* AlGaBN<sub>3</sub> (#36): HISS theoretical widest gap near the Fermi level 5.940 eV, theoretical gap between filled and empty levels 5.940 eV
* InScY<sub>2</sub>N<sub>4</sub> (#12), Sn<sub>In</sub> center, 1 in 4: r²SCAN+SOC theoretical widest gap near the Fermi level 1.334 eV, theoretical gap between filled and empty levels 0.000 eV
* Ga<sub>5</sub>InPAs<sub>5</sub> (#6): optB88-vdW theoretical widest gap near the Fermi level 0.272 eV, theoretical gap between filled and empty levels 0.272 eV
* HgCdMg<sub>2</sub>Te<sub>4</sub> (#38), V<sub>Mg</sub><sup>0</sup> center, 32-atom cell: HSE06 (remark: doubtful: a hybrid seldom loses a moment, so this one has probably kept a false state from its start) theoretical widest gap near the Fermi level 1.398 eV, theoretical gap between filled and empty levels 0.000 eV, net spin moment of the cell 0.000 μB, largest spin moment on one atom 0.000 μB
* CdCa<sub>2</sub>O<sub>3</sub> (#164), N<sub>O</sub> center (next to 3 Ca and 3 Cd), 1 in 12: HSE06 theoretical widest gap near the Fermi level 2.429 eV, theoretical gap between filled and empty levels 0.000 eV, net spin moment of the cell 1 μB, largest spin moment on one atom 0.534 μB
* K4H3F (Pm-3m), neutral F vacancy, 32-atom cell: HSE06 theoretical widest gap near the Fermi level 2.862 eV, theoretical gap between filled and empty levels 1.138 eV, net spin moment of the cell 1 μB, largest spin moment on one atom 0.013 μB
* RbGeFBr<sub>2</sub> (#11), V<sub>Br</sub><sup>0</sup> center, 40-atom cell: r²SCANh theoretical widest gap near the Fermi level 2.441 eV, theoretical gap between filled and empty levels 1.950 eV, net spin moment of the cell 1 μB, largest spin moment on one atom 0.321 μB
* K3B6O10Cl (R3m): HSE06 theoretical widest gap near the Fermi level 6.927 eV, theoretical gap between filled and empty levels 6.927 eV
* Cs2K2HgAs2 (R-3m), neutral As vacancy, 28-atom cell: HSE06 (remark: doubtful: the k-mesh, or the interpolation on it, may be too coarse) theoretical widest gap near the Fermi level 1.092 eV, net spin moment of the cell 1 μB, largest spin moment on one atom 0.041 μB
* Mg2GeSiO6 (P21/c): DD-RSH-CAM theoretical widest gap near the Fermi level 8.109 eV, theoretical gap between filled and empty levels 8.109 eV
* MgB2GeO6 (R-3), Sb substituting for Mg, 14.3% Sb: PBEsol theoretical widest gap near the Fermi level 3.117 eV, theoretical gap between filled and empty levels 0.000 eV
* Nb<sub>2</sub>SrKO<sub>6</sub>F (#71), V<sub>O</sub><sup>0</sup> center (site 2 of 4), 44-atom cell: HSE06 (remark: doubtful: the moment doesn't fit the electron count, so bands are partly filled on this k-mesh) theoretical widest gap near the Fermi level 2.027 eV, theoretical gap between filled and empty levels 0.000 eV, net spin moment of the cell 1.5 μB, largest spin moment on one atom 0.136 μB
* InMg<sub>2</sub>SbN<sub>4</sub> (#31), Na<sub>Mg</sub> center, 1 in 16: HSE06 (remark: doubtful) theoretical widest gap near the Fermi level 1.231 eV
* Zn<sub>2</sub>Cd<sub>2</sub>MgO<sub>5</sub> (#119), Cu<sub>Zn</sub> center, 1 in 10: DD-RSH-CAM theoretical widest gap near the Fermi level 3.041 eV, theoretical gap between filled and empty levels 3.041 eV, net spin moment of the cell 1 μB, largest spin moment on one atom 0.906 μB
* Cu<sub>3</sub>Na<sub>2</sub>FrP<sub>2</sub> (#166): HSE06 theoretical widest gap near the Fermi level 1.169 eV, theoretical gap between filled and empty levels 1.169 eV
* In<sub>3</sub>PAsSb (#6): r²SCANh (remark: doubtful) theoretical widest gap near the Fermi level 0.216 eV, theoretical gap between filled and empty levels 0.216 eV
* VMg<sub>2</sub>O<sub>3</sub> (#71), Vac<sub>Mg</sub><sup>0</sup> center, 48-atom cell: HSE06 (remark: doubtful: the result may owe much to the strain of another method's geometry) theoretical widest gap near the Fermi level 0.814 eV, theoretical gap between filled and empty levels 0.118 eV
* monoclinic yttrium oxide (#12), Sr<sub>Y</sub> center (site 2 of 3), 1 in 12: HSE06 theoretical widest gap near the Fermi level 3.734 eV, theoretical gap between filled and empty levels 1.758 eV, net spin moment of the cell 1 μB, largest spin moment on one atom 0.542 μB; vs experiment: undoped Y2O3 (Ia-3): band gap 5.6 eV (approximate value)
* hexagonal rubidium hexafluorogermanate (#186): PBEsol theoretical widest gap near the Fermi level 6.157 eV, theoretical gap between filled and empty levels 6.157 eV
* Dion–Jacobson phase Nb<sub>3</sub>Sr<sub>2</sub>CsO<sub>10</sub>, V<sub>Sr</sub><sup>0</sup> center, 32-atom cell: r2SCAN (remark: doubtful) theoretical widest gap near the Fermi level 1.487 eV
* strontium tungstate (#15), Fe<sub>W</sub> center, 1 in 4: HSE06 theoretical widest gap near the Fermi level 3.591 eV, theoretical gap between filled and empty levels 3.591 eV, net spin moment of the cell 2 μB, largest spin moment on one atom 1.506 μB
* CaSnO3 (R-3): LC-ωPBE theoretical widest gap near the Fermi level 10.47 eV, theoretical gap between filled and empty levels 10.47 eV; vs experiment: band gap 4.4 eV (powder, optical absorption)
* LaY3Sc4O12 (Pm): HSE06 theoretical widest gap near the Fermi level 6.184 eV, theoretical gap between filled and empty levels 6.184 eV
* NaAuPbSe2 (P-1), neutral Se interstitial, 30-atom cell: PBEsol theoretical widest gap near the Fermi level 0.784 eV, theoretical gap between filled and empty levels 0.784 eV